Simulation summary

Task: estimate the GGA-PBE result for a (11-20)-oriented surface of VTaC2 in R-3m, No. 166 (4.6 Å film).
Answer: density of states N(E) averaged over approximately EF ± 0.2 eV 0.616 states/eV per atom

Q: What does SevenNet-l3i5+D3(BJ) (machine-learned potential) give for an isolated sheet of LuOBiS2 in P4/nmm, No. 129 (2 layers)?
A: The cleaving energy is 0.72 J m⁻².

Q: What does PET-OMat-S (machine-learned potential) give for Mg3STe2 in C2/m?
A: The formation energy is -0.95 eV atom⁻¹.

Task: estimate the PBEsol+D3(BJ) result for body-centered tetragonal ZnO.
Answer: volume per atom 12.1 Å^3/atom
Experiment gives ZnO (P63mc) a volume of 11.90 Å³/atom (293 K, diffraction).

Task: estimate the GGA-PBE result for a (11-20)-oriented surface of ZrMoN2 in P-6m2, No. 187 (4.4 Å film) (remark: doubtful: it includes the strain energy of another functional's geometry).
Answer: surface energy per unit area 2.20 J m⁻²

Task: estimate the LDA result for a neutral tungsten-on-tantalum antisite in Ta2W2CN3 in Cmm2, No. 35 (32-atom cell, from the pure elements).
Answer: ΔEf 1.75 eV

Q: What does GGA-PBEsol give for InGa2Al2P5 in R3m, No. 160?
A: The computed E_gap is 1.14 eV.

Q: What does HSE06@PBE give for a neutral calcium-on-molybdenum antisite (site 2 of 2) in CaPbMo2O8 in I-4, No. 82 (24-atom cell)?
A: The computed largest gap near EF is 3.084 eV and the computed energy gap between occupied and unoccupied states is 3.084 eV.

Q: What does r²SCAN give for titanium substituting for scandium (site 3 of 4) in YSc4InN6 in Cm, No. 8 (1 in 8)?
A: The unit-cell edge length a is 16.75 Å, the cell parameter along the b axis is 3.234 Å, the c-axis length is 5.613 Å, the average distance from the impurity site to the 6 nearest atoms is 2.197 Å and the relative change in volume per atom is -1.560 %.

Task: estimate the mBJ result for LiGaSSe in P3m1, No. 156.
Answer: computed largest gap near EF 1.714 eV and computed energy gap between occupied and unoccupied states 1.714 eV

Task: estimate the PBEsol+D3(BJ) result for a neutral vacant zinc site (site 1 of 2) in ordered Mg0.4Zn0.6O in Imm2, No. 44 (30-atom cell, from the pure elements) (remark: doubtful: it includes the strain energy of another functional's geometry).
Answer: ΔEf 6.61 eV

Q: What does revPBE give for a (11-20)-oriented surface of ordered Zr0.5Ti0.5Ge in R-3m, No. 166 (7.6 Å film)?
A: The workfunction is 4.02 eV.

Task: estimate the SCAN result for chlorine substituting for tellurium in ordered Mg0.75Zn0.25Te in P-43m, No. 215 (1 in 16) (remark: doubtful).
Answer: total spin magnetic moment of the cell 0.250 μB and largest atomic spin magnetic moment 0.052 μB

Task: estimate the HSE06@PBE result for SnO2 in P3_221, No. 154.
Answer: computed E_gap 3.28 eV
Experimentally, SnO2 (rutile, P42/mnm) has a band gap of 3.6 eV (direct, low temperature).

Task: estimate the revPBE result for the (10-10) surface of Nb2C in P-3m1 (21.7 Å film).
Answer: density of states N(E) averaged over approximately EF ± 0.2 eV 0.559 states/eV per atom

Q: What does r²SCAN give for a (010)-oriented surface of TiGeSi in P2_1/c, No. 14 (7.3 Å film) (remark: doubtful: it includes the strain energy of another functional's geometry)?
A: The surface energy per unit area is 1.89 J m⁻².

Q: What does LDA give for an isolated sheet of MoSeTe in Cm, No. 8 (2 layers) (remark: doubtful)?
A: The ionization energy is 5.14 eV.

Task: estimate the GGA-PBEsol result for the (100) surface of In in I4/mmm (7.7 Å film).
Answer: workfunction 3.96 eV
Measurements on In (I4/mmm) find a work function of 4.2 eV.

Task: estimate the HSE06@PBE result for W2Mo2Se5Te3 in Cm, No. 8.
Answer: computed largest gap near EF 1.197 eV and computed energy gap between occupied and unoccupied states 1.197 eV

Task: estimate the PBE+D3(BJ) result for a neutral Sb-on-Au antisite (next to 9 Au and 3 Sb) in Au5Sb in R32 (24-atom cell, Sb-rich) (remark: doubtful: it includes the strain energy of another functional's geometry).
Answer: ΔEf 0.65 eV

Q: What does MACE-MPA-0 (machine-learned potential) give for a (0001)-oriented surface of Pt2Ga3 in P-3m1, No. 164 (20.9 Å film)?
A: The surface energy per unit area is 0.93 J m⁻².

Task: estimate the GGA-PBEsol result for a (100) film of TaPO5 (about 10 Å thick (on the ordered crystal's own axes), with Se for the outermost O).
Answer: ionization energy 5.55 eV

Q: What does WC give for a slab cut parallel to the (10-10) plane of Ti (about 11 Å thick, with Al for the outermost Ti)?
A: The density of states N(E) averaged over approximately EF ± 0.2 eV is 1.128 states/eV per atom.

Q: What does MACE-MPA-0 (machine-learned potential) give for LaCo4Ni in Cmmm, No. 65?
A: The Voigt–Reuss–Hill shear modulus is 45.39 GPa, the E_VRH is 121.6 GPa, the maximum zone-centre phonon frequency ω_max of the modelled cell is 253.5 1/cm, the Poisson's ratio from the Hill-averaged bulk and shear moduli is 0.340, the isotropic aggregate VP is 4.766 km/s and the vt (polycrystal) is 2.349 km/s.